At the DFT-HSE06 level, neutral H<sub>i</sub> in Sn<sub>2</sub>Sb<sub>2</sub>Te<sub>5</sub> in P-3m1 (cell size N<sub>atoms</sub> = 36) shows a theoretical widest gap near the Fermi level of 0.201 eV and a theoretical gap between filled and empty levels of 0.000 eV. At the DFT-PBEsol level, HfMgAs<sub>2</sub> in R3m shows a density of states within about 0.2 eV of the Fermi level of 0.235 states/eV per atom, a mean Fermi velocity of 6.636 10⁵ m/s, a shear modulus (Hill average) of 27.72 GPa, a Young's modulus (Hill average) of 74.77 GPa, an elastic constant C11 of 144.6 GPa and an elastic constant C12 of 45.78 GPa. At the DFT-HSE06 level, Br<sub>Cl</sub> in a sheet of TlOCl (site fraction 1/8) shows a theoretical widest gap near the Fermi level of 2.233 eV and a theoretical gap between filled and empty levels of 2.233 eV. As measured, Al2MgS4 (Pnma) has a volume of 19.10 Å³/atom (diffraction). At the DFT (LDA) level, Al<sub>2</sub>MgS<sub>4</sub> in I-42m shows a volume of 20.8 Å³/atom. At the DFT-HSE06 level, the (001) surface plane of CrMo<sub>4</sub>W<sub>4</sub> in Fmmm (13.2 Å slab) shows a density of states within about 0.2 eV of the Fermi level of 0.563 states/eV per atom. At the r2SCAN+SOC level, GaPd<sub>2</sub>Y in Pnma shows a theoretical band gap of 0.00 eV. According to sX-LDA, Ca<sub>3</sub>SeC<sub>3</sub> in P-6m2 has a theoretical band gap of 1.52 eV. According to DFT-PBEsol, the (001) surface plane of NbTaSc<sub>2</sub>Ge<sub>2</sub> in P-4m2 (7.4 Å slab) has a theoretical band gap of 0.00 eV. According to DFT-PBEsol, Ir<sub>Ni</sub> in NiBa<sub>3</sub>O<sub>4</sub> in R-3c (site fraction 1/4) (remark: doubtful) has a net spin moment of the cell of 5 μB. According to PET-OMAD-S (machine-learned potential), MgLiCsS<sub>2</sub> in I-4m2 has a shear modulus (Hill average) of 19.43 GPa, a Young's modulus (Hill average) of 47.07 GPa, an elastic constant C11 of 64.15 GPa, an elastic constant C12 of 8.29 GPa, an elastic constant C13 of 13.96 GPa and an elastic constant C33 of 45.58 GPa. At the DFT-PBEsol level, Al<sub>2</sub>Ga<sub>2</sub>As<sub>3</sub>Sb in Cm shows a volume of 24.4 Å³/atom. At the MACE-MPA-0 (machine-learned potential) level, Ni<sub>2</sub>LaSbC in Cmcm shows a bulk modulus of 97 GPa. According to DFT-PBEsol, SnGe2SiC2 in P1 has a volume of 16.0 Å³/atom. At the mBEEF level, NbTa<sub>3</sub>Zn<sub>2</sub>N<sub>8</sub> in R-3m (remark: doubtful: the cell and its end members may not have kept one structure) shows an energy of mixing from ZnTa2N4 and ZnNb2N4 in the Fd-3m structure of 0.221 meV/atom. According to DFT-r2SCAN, a (110) film of Al<sub>2</sub>Co<sub>3</sub>Mg (about 8 Å thick, with gallium in place of the outermost aluminum) (remark: doubtful) has a work function of 3.99 eV. At the DFT-HSE06 level, Al substituting for Ga in Sc4Pd2CuGa in R-3m (1 in 4) shows a density of states within about 0.4 eV of the Fermi level of 0.474 states/eV per atom. At the DFT-HSE06 level, Cl substituting for B in YB in R-3m (1 in 14) shows a density of states within about 0.4 eV of the Fermi level of 0.464 states/eV per atom. According to DFT-r2SCAN, neutral H<sub>i</sub> in BiFeO<sub>4</sub> in Cmmm (cell size N<sub>atoms</sub> = 24) has a largest shift of a host atom of 0.281 Å. According to SG4, In<sub>Au</sub> in Bi<sub>3</sub>Au<sub>2</sub> in P6<sub>3</sub>/mmc (site fraction 1/12) has a density of states within about 0.4 eV of the Fermi level of 0.381 states/eV per atom. At the DFT-r2SCAN level, Sb<sub>Si</sub> in SnSiGe<sub>2</sub> in Amm2 (site fraction 1/8) (remark: doubtful) shows a substitution energy of 0.57 eV. According to MS2, Cd substituting for Ga (site 1 of 3) in Ca2Au3InGa4 in P-4m2 (25% Cd) has a density of states within about 0.4 eV of the Fermi level of 0.401 states/eV per atom. According to r2SCAN+SOC, a neutral Ga vacancy (site 1 of 2) in Ga3AlP2Sb2 in Amm2 (32-atom cell, from the pure elements) has a formation energy of 2.57 eV. At the DFT (LDA) level, a sheet of HgI<sub>2</sub> in I4<sub>1</sub>/amd (N = 2 layers) shows an electron effective mass of 0.32 m_e. At the r2SCAN+D3(BJ) level, neutral V<sub>B</sub> in YLiB<sub>4</sub>H<sub>16</sub> in P-42m (44-atom simulation cell, with respect to the elemental phases) shows a formation energy of 2.84 eV.